Formula & Space group & Case & experiment & Functional & Remark & Result \\
\hline
tetragonal Ca$_{2}$OTe & #129 & - & - & r²SCAN & without LO-TO splitting & highest-frequency Γ mode without LO–TO splitting 422 cm-1 \\
rhombohedral CuSn$_{2}$Sb & #160 & - & - & r²SCAN & - & heat of formation 0.17 eV atom⁻¹ \\
CaLaPdZn & F-43m & - & - & MACE-MPA-0 (machine-learned potential) & without LO-TO splitting & highest-frequency Γ mode without LO–TO splitting 147 cm-1 \\
tetragonal ordered Ge$_{0.1}$Si$_{0.9}$ & #82 & - & - & r²SCAN & - & calculated lowest direct band-gap energy E$_{dir}$ 1.469 eV \\
trigonal TaWS$_{3}$Te & #156 & - & - & r2SCAN+D3(BJ) & without LO-TO splitting & highest-frequency Γ mode without LO–TO splitting 399 cm-1 \\
tetragonal K$_{2}$NiBr$_{5}$ & #107 & - & - & r²SCAN & without LO-TO splitting & highest-frequency Γ mode without LO–TO splitting 275 cm-1 \\
LiNbSeO6 & R3 & - & - & GGA-PBEsol & - & volume 10.4 Å^3/atom \\
monoclinic Ca$_{4}$Cu$_{3}$AuGa$_{2}$ & #8 & +2% (001) biaxial strain & - & GGA-PBEsol & - & mean density of states in a window of roughly ±0.2 eV centred on E$_{F}$ 0.534 states/eV per atom; strain energy 5.902 meV atom⁻¹; average in-plane stress (tensile positive) 2.160 GPa \\
hexagonal calcium telluride & #194 & - & CaTe (Fm-3m): volume 31.93 Å³/atom (diffraction) & PET-OMat-S+D3(BJ) (machine-learned potential) & - & volume 31.5 Å^3/atom \\
In2AlGa3As4Sb2 & Cm & - & - & GGA-PBEsol & - & G$_{VRH}$ 29.30 GPa; isotropic Young's modulus in the Voigt–Reuss–Hill (VRH) scheme 74.84 GPa; Γ-point frequency of the computational cell's topmost phonon branch 341.6 cm-1; energy of mixing ΔE$_{mix}$ (reference states: InGa$_{2}$As$_{2}$Sb and InAl$_{2}$As$_{2}$Sb, both in space group Cm) 7.779 meV atom⁻¹; Poisson's ratio ν$_{H}$ in the Hill approximation 0.277; H$_{V}$ (empirical estimate) 4.424 GPa \\
tetragonal Li$_{6}$S$_{2}$Se & #139 & - & - & r2SCAN+D3(BJ) & doubtful: it includes the strain energy of another functional's geometry & heat of formation -1.53 eV atom⁻¹ \\
Ga6NP5 & Pmm2 & - & - & GGA-PBEsol & doubtful: the gap is so narrow that the bands may be crossed or inverted & calculated lowest direct band-gap energy E$_{dir}$ 0.171 eV \\
hexagonal ZrPdGe & #189 & - & - & GGA-PBEsol & - & minimum optical phonon frequency ω$_{min}$ at the Γ point (imaginary modes negative) 87.34 cm-1 \\
YRu & Pm-3m & - & - & rev-vdW-DF2 & - & heat of formation -0.30 eV atom⁻¹ \\
tetragonal ordered FeSn$_{0.5}$Si$_{1.5}$ & #107 & - & - & PET-OMat-S (machine-learned potential) & - & bulk modulus B 136 GPa \\
Y2Pt3NiAl2 & P3m1 & - & - & GGA-PBEsol & - & bulk modulus B 129 GPa \\
tetragonal LaPd$_{5}$P & #123 & - & - & r²SCAN & - & a 4.089 Å; lattice parameter c 7.180 Å; volumetric mass density 9.711 g/cm^3; mean NN distance 2.590 Å \\
tetragonal Y$_{2}$RuZn & #123 & - & - & MACE-MPA-0 (machine-learned potential) & - & volume 21.4 Å^3/atom \\
cubic BaPt$_{4}$Cd & #216 & - & - & PET-OMat-S (machine-learned potential) & - & heat of formation -0.47 eV atom⁻¹ \\
Al3BP3As & Pmm2 & -0.5% biaxial strain in the (001) plane & - & MS2 & - & calculated E$_{gap}$ 1.02 eV \\
orthorhombic ordered V$_{3}$Mo$_{0.5}$W$_{1.5}$ & #38 & - & - & r²SCAN & - & minimum optical phonon frequency ω$_{min}$ at the Γ point (imaginary modes negative) 89.66 cm-1 \\
monoclinic Rb$_{2}$PdHg$_{2}$Cl$_{8}$ & #12 & [010], [001] shear strain component = +0.75% & - & GGA-PBEsol & - & static dielectric constant 9.3 \\
In2Sc3P3N2 & C2/m & - & - & r²SCAN & doubtful: the cell and its end members may not have kept one structure & energy of mixing ΔE$_{mix}$ (reference states: In$_{2}$Sc$_{3}$N$_{5}$ and In$_{2}$Sc$_{3}$P$_{5}$, both in space group C2/m) 184.0 meV atom⁻¹ \\
HfTa2WO10 & P4mm & +1.8% shear strain between [110] and [001] & - & r²SCAN & - & minimum optical phonon frequency ω$_{min}$ at the Γ point (imaginary modes negative) -29.91 cm-1 \\
orthorhombic BAl$_{3}$P$_{2}$As$_{2}$ & #25 & - & - & r²SCAN & - & heat of formation -0.41 eV atom⁻¹ \\
orthorhombic WSnO$_{4}$ & #52 & +0.75% (100) biaxial strain & unstrained WSnO4 (α, Pnna): band gap 1.7 eV (approximate) & r2SCAN+SOC & - & calculated E$_{gap}$ 1.50 eV \\
YGaOSe2 & P4/nmm & - & - & AM05 & - & directional harmonic mean hole mass ⟨1/m$_{h}$*⟩⁻¹ 0.423 m₀ \\
rhombohedral CuAlHf$_{2}$O$_{6}$ & #146 & external pressure of 8 GPa & - & SOGGA & - & volume 10.3 Å^3/atom \\
C16 Zr$_{2}$Ni & #140 & - & volume 18.47 Å³/atom (diffraction) & HISS+SOC & - & volume 18.4 Å^3/atom \\
orthorhombic PdCu$_{5}$ & #65 & - & - & r²SCAN & - & volume 12.1 Å^3/atom \\
monoclinic FeCo$_{3}$Ni$_{2}$ & #10 & - & - & DFT-LDA & - & mean density of states in a window of roughly ±0.2 eV centred on E$_{F}$ 1.140 states/eV per atom; spin polarization ratio near the Fermi energy -62.55 %; largest atomic spin magnetic moment 2.397 μB \\
BeZn2CdTe4 & P-42m & - & - & GGA-PBEsol & - & minimum optical phonon frequency ω$_{min}$ at the Γ point (imaginary modes negative) 45.41 cm-1 \\